Simulation summary

Crystal & Space group & System & Method & Remark & Average volume per atom [Å³ per atom] & observed \\
\hline
Sr2NCl & R-3m & -1.5% biaxial strain in the (0001) plane & LAK & - & 23.0 & unstrained Sr2NCl (R-3m): volume = 22.81 Å³/atom (diffraction) \\
BaSrTi2O6 & Fm-3m & - & r2SCAN & - & 12.3 & - \\
WN & P6$_{3}$mc & -2.4% biaxial strain parallel to (0001) & SCAN & - & 11.2 & unstrained WN (P-6m2): volume = 10.23 Å³/atom (diffraction) \\
SnPbSeTe & P4/mmm & -1% biaxial strain parallel to (001) & revTPSS & - & 30.1 & - \\
Zn$_{2}$Hg$_{3}$MgS$_{6}$ & P3m1 & uniaxially strained by -0.75% along [0001] & PBE & - & 23.9 & - \\
NbLiO$_{3}$ & P2$_{1}$/c & - & PET-MAD-S 1.6 (machine-learned potential) & - & 12.0 & NbLiO3 (R3c): volume = 10.62 Å³/atom (293 K, diffraction) \\
Hf2TiVO8 & P2 & - & PBEsol & - & 12.4 & - \\
Si$_{4}$Ge$_{3}$Sn & Pm & -0.75% biaxial strain parallel to (100) & PBE & - & 22.9 & - \\
Ge$_{2}$C & P3m1 & at p = 2 GPa & MACE-MPA-0 (machine-learned potential) & - & 15.0 & - \\
RbBiRu2O6 & P4/mmm & - & PBE & - & 12.5 & - \\
PtPdTe$_{2}$ & P$\bar{3}$m1 & - & PBEsol & - & 21.1 & - \\
ScLaO$_{3}$ & P3m1 & - & r2SCAN+rVV10 & - & 13.7 & ScLaO3 (Pnma): volume = 13.31 Å³/atom (diffraction) \\
ZnTe & P63mc & - & PBE & - & 29.4 & ZnTe (F-43m): volume = 28.22 Å³/atom (diffraction) \\
HgZnSSe & R3m & +1% biaxial strain parallel to (0001) & PBEsol & - & 24.1 & - \\
spinel CdGa2O4 & Fd-3m & - & GFN1-xTB (tight binding) & - & 12.3 & - \\
InTe & Fm$\bar{3}$m & at p = 1 GPa & PBE+SOC & - & 30.8 & InTe (Fm-3m) at ambient pressure: volume = 29.22 Å³/atom (diffraction) \\
Pd$_{4}$SiGe$_{3}$ & Pm & at p = 5 GPa & LDA & - & 14.8 & - \\
CsCl-type OsZr & - & - & rSCAN & - & 17.5 & volume = 17.37 Å³/atom (diffraction) \\
SnGe$_{3}$O$_{8}$ & Cmmm & - & MACE-MPA-0 (machine-learned potential) & - & 10.4 & - \\
AuMn & Pm$\bar{3}$m & - & r2SCAN & not the ground state & 16.5 & - \\
WPbS$_{2}$Te$_{2}$ & P3m1 & - & rev-vdW-DF2 & - & 24.1 & - \\
AlGa$_{2}$SbAs$_{2}$ & P3m1 & - & PBEsol & - & 24.8 & - \\
SnCs$_{2}$SiO$_{4}$ & P$\bar{3}$m1 & - & MACE-MPA-0 (machine-learned potential) & - & 16.9 & - \\
Sc5AlN6 & C2/m & -1% uniaxial strain along [100] & MACE-MPA-0 (machine-learned potential) & - & 11.0 & - \\